Calculated properties

Within rev-vdW-DF2, MoSeTe (R3m) is found to have a frequency of the lowest Γ-point optical mode (negative values denote imaginary frequencies) of 135.7 cm-1.
chalcopyrite AgAlSe2 (I-42d) (+2% uniaxial strain along [100]) was studied in PBEsol+D3(BJ), where its theoretical energy band gap equals 1.10 eV. As measured, unstrained AgAlSe2 (I-42d) has a band gap of 2.55 eV.